Within HSE06@PBE, MgHgI4 in No. 115 is found to have a computed smallest valence-to-conduction band gap at the same k-point of 2.676 eV.

Sc3AlB2N6 in Cm was studied in DFT (PBEsol) (remark: doubtful), where its m_h* (harmonic average over directions) equals 1.643 m_e.

CdHg2Zn2S5 in Imm2 (+1.5% biaxial strain in the (010) plane) was studied in DFT (PBE), where its computed smallest valence-to-conduction band gap at the same k-point equals 0.547 eV.

CsAg2In2As3 in No. 115 (biaxially strained by -0.75% in the (001) plane) was studied in DFT (PBEsol), where its out-of-plane strain ε_⊥ for the (001) orientation equals 0.691 %.

Within MACE-MPA-0 (machine-learned potential), Fe3Pt2Ni3 in No. 99 (under uniaxial strain of -4.5% in the [110] direction, other dimensions fixed) is found to have a ΔE vs. the undeformed cell of 31.40 meV/atom and a uniaxial stress (tension positive) of -19.18 GPa.

wurtzite AlN in P63mc was studied in DFT-LDA, where its cell volume per atom equals 10 Å³ per atom. Measurements on it find a volume of 10.43 Å³/atom (diffraction).

Sn2NF4Cl in Pmmm was studied in DFT-LDA (remark: doubtful; without LO-TO splitting), where its highest-frequency Γ mode without LO–TO splitting equals 784 cm-1.

Within r2SCAN meta-GGA, Zn2SeTe in No. 156 is found to have a computed band gap of 1.0 eV. Measurements on ZnSe0.5Te0.5 (alloy, F-43m) find a band gap of 2.12 eV.

Within PBE0@PBE, a sheet of indium monosulfide is found to have an ionization energy of 7.3 eV.

Within DFT (PBEsol), MgHgS2 in No. 115 (biaxially strained by -2.4% in the (001) plane) is found to have a cell volume per atom of 24 Å³ per atom.

Within PET-OMat-S (machine-learned potential), RuCoNi2Si8 in P4mm (+1% biaxial strain in the (001) plane) is found to have a cell volume per atom of 14 Å³ per atom.

bcc niobium metal was studied in TPSS, where its cell volume per atom equals 18 Å³ per atom. When Nb (Im-3m) is measured, the volume is 17.98 Å³/atom (diffraction).

Within PBEsol+D3(BJ), K2BaMgP2O8 in No. 164 is found to have a computed smallest valence-to-conduction band gap at the same k-point of 5.571 eV.

SrAg2Si2 in No. 139 (biaxially strained by -1% in the (001) plane) was studied in DFT (PBEsol), where its lowest zone-center optical phonon frequency (negative if imaginary) equals 97.87 cm-1.

Within DFT (PBEsol), BAl3Sb2As2 in No. 38 (remark: without LO-TO splitting) is found to have a highest-frequency Γ mode without LO–TO splitting of 501 cm-1.

MgZn4O5 in No. 12 (+2.25% strain applied along the [001] axis) was studied in PET-OMAD-S (machine-learned potential), where its cell volume per atom equals 10 Å³ per atom.

Within DFT (PBEsol), MnZn3SeTe3 in No. 38 (at 1 gigapascals) is found to have a net magnetization of 0.6 μB per atom.

Within SevenNet-0 (machine-learned potential), parkerite (Ni3Bi2S2) is found to have a cell volume per atom of 18 Å³ per atom. In the lab, it shows a volume of 18.28 Å³/atom (diffraction).

BFO in No. 160 was studied in PET-OMat-S (machine-learned potential), where its total-energy difference E − E_C2/m equals 17.92 meV/atom.

Ba2BiNbO6 in No. 123 (at 7.5 gigapascals) was studied in r2SCAN+D3(BJ)-ATM, where its cell volume per atom equals 15 Å³ per atom.

A sheet of ZrSnS2Se2 (-3% biaxial strain in its plane) was studied in PET-MAD-S 1.6 (machine-learned potential), where its ΔE vs. the undeformed cell equals 19.19 meV/atom and its mean in-plane stress (σ_xx + σ_yy)/2 (negative in compression) equals -2.630 N/m.

Ge5STe4 in No. 8 (biaxially strained by +1.2% in the (001) plane) was studied in r2SCAN meta-GGA, where its cell volume per atom equals 27 Å³ per atom.

Within r2SCAN meta-GGA, siderite (ferrous carbonate) in No. 167 (+3% strain applied along the [1-100] axis) is found to have a largest on-site spin moment of 3.674 μB, a ΔE vs. the undeformed cell of -40.17 meV/atom and a uniaxial stress (tension positive) of 3.485 GPa. As measured, unstrained FeCO3 (calcite type, R-3c) has an ordered moment of 5 μB (for Fe, neutron diffraction).

Within DFT (PBE), IrCo in No. 6 (biaxially strained by -3% in the (010) plane) is found to have a net magnetization of 0.7 μB per atom.

GeSiCSn in No. 8 was studied in DFT (PBE), where its DOS within ~0.2 eV of E_F equals 0.083 states/eV per atom.

Within DFT (PBEsol), SrAl2HfO6 in No. 121 is found to have an electron effective mass of 1.17 m_e.

Mo2CoS4 in No. 12 (biaxially strained by -1.5% in the (010) plane) was studied in GFN1-xTB (tight binding), where its computed band gap equals 0.0 eV.

Pt2GeSi in Pmc21 (-2% biaxial strain in the (001) plane) was studied in PW91, where its DOS within ~0.2 eV of E_F equals 0.241 states/eV per atom.

RbGaF4 in No. 119 was studied in PET-MAD-S 1.6 (machine-learned potential), where its K_0 equals 24 GPa.

ferrous sulfide in No. 129 was studied in rev-vdW-DF2, where its cell volume per atom equals 16 Å³ per atom. Experiment gives it a volume of 16.98 Å³/atom (diffraction).

Within DFT (PBEsol), Sr3In3Si2TaO14 in P321 (remark: doubtful: the cell is unstable against strain in DFT) is found to have a c11 of 109.5 GPa, a c12 of 95.17 GPa, a c13 of 64.09 GPa, a c33 of 183.4 GPa and a c44 of -111.0 GPa.

Within GW (G₀W₀@PBE), wurtzite aluminum antimonide (biaxially strained by +1.6% in the (0001) plane) is found to have a computed smallest valence-to-conduction band gap at the same k-point of 1.206 eV. As measured, unstrained AlSb (zincblende, F-43m) has a smallest direct gap of 2.22 eV.